Calculated properties

r²SCAN predicts that MgZnSe2 (No. 160) ((10-10) biaxial strain, ε = +1.6%) has an atomic volume of 24.9 Å³ per atom. LDA gives CdSiCl6 (No. 148) (remark: doubtful: it includes the strain energy of another functional's geometry) a ΔH_f of -1.26 eV per atom. LDA gives AlB3N4 (No. 8) (remark: doubtful) a hole effective mass (harmonic mean over directions) of 1.522 m0. HSE06 gives barium zirconium oxide (No. 140) a calculated smallest valence-to-conduction band gap at the same k-point of 4.733 eV, a C11 of 279.9 GPa, a C12 of 94.95 GPa, a C13 of 92.99 GPa and a C33 of 321.8 GPa. Measurements on BaZrO3 (cubic perovskite, Pm-3m) find a smallest direct gap of 4.86 eV (UV-visible transmittance). r²SCAN gives W4Ru2CoCu (No. 38) (ε_[001] = -1%, uniaxial) a N(E) within ~0.2 eV of E_F of 0.638 states/eV per atom and a uniaxial tensile stress (negative in compression) of -3.205 GPa. PBEsol predicts that Na2Ga2SeTe3 (No. 42) ((010) biaxial strain, ε = +2.4%) has an atomic volume of 27.4 Å³ per atom. PBEsol predicts that Pb3Sc4O9 (R3) has an atomic volume of 13.8 Å³ per atom. PBEsol+DMFT predicts that MnFeZrGe2 (No. 119) ((110) biaxial strain, ε = +3%) has a largest lasting magnetic moment of any d shell in the paramagnetic regime of 2.749 μB and a largest instantaneous d-shell moment m_inst of 3.081 μB. HSEsol gives Ni2MoS2Se4 (No. 156) (fixed V2MoS2Se4 cell) a calculated electronic band gap of 0.00 eV. r²SCAN+rVV10 predicts that Hf4WSe5Te5 (No. 156) (remark: doubtful: the average over energy may be far from the value at the Fermi level itself, and can even change the other way) has a N(E) within ~0.4 eV of E_F of 0.281 states/eV per atom. PET-OMAD-S (machine-learned potential) predicts that Li8Ge (No. 139) has a min. optical phonon freq. at Γ (imag. as negative) of 101.8 1/cm. rSCAN gives Ba2Pd2SeS3 (No. 5) (remark: doubtful: it includes the strain energy of another functional's geometry) a ΔH_f of -1.41 eV per atom. HSE06 predicts that magnesium carbodiimide (No. 12) has a calculated electronic band gap of 4.98 eV. r²SCAN predicts that CsCl-type VRu (ε_[111] = +1.2%, uniaxial) has a calculated electronic band gap of 0.00 eV. Measurements on unstrained VRu (CsCl type, Pm-3m) find a band gap of 0 eV (a metal, no gap). r²SCAN gives Ba2Sc2O5 (No. 55) (at 6 GPa) a calculated smallest valence-to-conduction band gap at the same k-point of 3.346 eV. PBEsol predicts that Zn4SSe3 (No. 156) has a C33 of 130.2 GPa, a C44 of 24.19 GPa, an isotropic Poisson ratio (VRH) of 0.312, an isotropic aggregate V_P of 4.575 km s⁻¹, an aggregate shear-wave velocity V_S of 2.392 km s⁻¹ and a Debye temperature Θ_D from the average sound velocity of 286.0 K.